DFT results

Formula  Space group  System  Method  Remark  Result  lab value
SrIrP  P213  -  DFT (r2SCAN)  -  lattice constant a 6.341 Å  a = 6.325 Å (powder diffraction)
Rh_1 on monolayer MoS₂  -  -  r2SCAN+rVV10  this method missed its lab check on barriers  hopping diffusion barrier in the easiest direction 0.774 eV  -
rutile titania  P4₂/mnm  W_Ti, charge +1, spin 1/2, about D2h symmetry, nucleus: Ti with 6 O at 1.94 to 2.00 Å, 3.6 Å from the atom with the most spin, mean of 4 alike  DD-PBE0 on HSE06 geometries  -  net spin on the atom (in its Voronoi cell) 0.023 electrons  -
titanium at the Σ9 (221)[11̄0] symmetric tilt grain boundary in fcc rhodium  -  substituting for Rh 3.6 Å from the boundary plane, one solute atom per 0.87 nm²  DFT (r2SCAN)  this method missed its lab check  segregation energy from a substitutional site in bulk Rh (negative if bound) -0.18 eV  -
F⁻ + GeBr₃⁺ ion-pair channel of gas-phase GeFBr₃ under electron impact  -  -  B2GP-PLYP-D3(BJ)//ωB97X-D3(BJ)  not checked against measurements  thermochemical threshold energy at 0 K 9.63 eV  -
isolated Ta atom on substrate-free 1H-WS₂ single layer with a same-side S vacancy pair on nearest-neighbour sites of the upper face  -  -  RPBE on r2SCAN+rVV10 geometries  the same calculation in r2SCAN+rVV10 missed its lab check; the highest hop lies on one face, not in the crossing  energy relative to the free atom (at the transition state for passing through) -1.41 eV; energy relative to an adatom on the pristine sheet (at the transition state for passing through) 0.13 eV  -
single H atom trapped in an O vacancy in low-density amorphous InGaZnO₄ (5.53 g cm⁻³)  -  charge -1, with H bonded to In at 1.98 Å, In at 2.10 Å, and 2.57 Å from the nearest O  DFT (r2SCAN)  a learned potential made the glass; this method's wavenumbers just missed their lab check  highest harmonic wavenumber of H 1079 cm-1; Bader charge of H -0.51 e  -
otherwise H-terminated Si₀.₅Ge₀.₅(001)-(2×1)  -  band of the symmetric Si-H stretch of SiH3 bonded to Si (2 modes per cell) at the reacting site after the step Si2H6(g) → SiH3* + SiH3* (at the two atoms of one dimer (bare Si and bare Si)), 2.5 nm² cell  rev-vdW-DF2  the product may have lower forms  harmonic wavenumber (intensity-weighted mean) 2124 cm-1  -
dissociation of adsorbed RuO₂ into adsorbed RuO and O on Si-precovered Ru(0001) (15.7 Si atoms per nm²)  -  1.02 nm² cell  harmonic transition-state theory on optB88-vdW//rev-vdW-DF2  the same calculation in rev-vdW-DF2 missed its lab check on clean surfaces' barriers; the layer is metastable; no saddle was found on the path  log10 of the forward rate constant in s⁻¹ (200 °C) 12.5; log10 of the forward rate constant in s⁻¹ (300 °C) 12.7; log10 of the forward rate constant in s⁻¹ (400 °C) 12.9; log10 of the backward rate constant in s⁻¹ (300 °C, per site at unit coverages) 9.2; log10 of the reaction probability per collision from the gas (300 °C) 0.0  -
bare Cu(111)  -  reaction [C6H13S]* + Ru(EtCp)2 → EtCp* + [C6H13S]Ru(EtCp) (Ru(EtCp)2 = bis(ethylcyclopentadienyl)ruthenium) at a full inhibitor layer of hexanethiol (bound by HexSH → C6H13S* + ½ H2; 6.1 per nm²), 1.48 nm² cell  r2SCAN+rVV10  not checked against measurements; a structure isn't fully relaxed; an inhibitor lifts off the surface, over an unknown barrier; from a constrained structure, not a true saddle; its electronic state is in doubt  transition-state energy (relative to the separated reactants) 6.68 eV; activation barrier (from the adsorbed state) 7.14 eV  -
LaNi4B  P6/mmm  r2SCAN structure  r2SCAN + SOC  -  ballistic conductance per area (across the (0001) plane) 0.658 ×10¹⁵ S/m²; ballistic conductance per area (across the (10-10) plane) 0.297 ×10¹⁵ S/m²; ballistic conductance per area (across the (11-20) plane) 0.298 ×10¹⁵ S/m²; ballistic conductance per area (across the (10-11) plane) 0.446 ×10¹⁵ S/m²  -
zincite (zinc(II) oxide)  -  Li_Zn, in its lowest form at each charge  hybrid DFT (HSE06)  not checked against measurements  change in formation energy at a hydrostatic volume change of -1.5% (charge -1, Fermi level at the valence band top) -52 meV; change in formation energy at a hydrostatic volume change of +1.5% (charge -1, Fermi level at the valence band top) 42 meV; change in formation energy at -2% biaxial strain in the (001) plane (charge -1, Fermi level at the valence band top) -98 meV; change in formation energy at +2% biaxial strain in the (001) plane (charge -1, Fermi level at the valence band top) 65 meV; change in formation energy at -1% strain under uniaxial stress along [100] in the most favourable orientation (charge -1, Fermi level at the valence band top) -29 meV; change in formation energy at +1% strain under uniaxial stress along [100] in the most favourable orientation (charge -1, Fermi level at the valence band top) -5 meV  -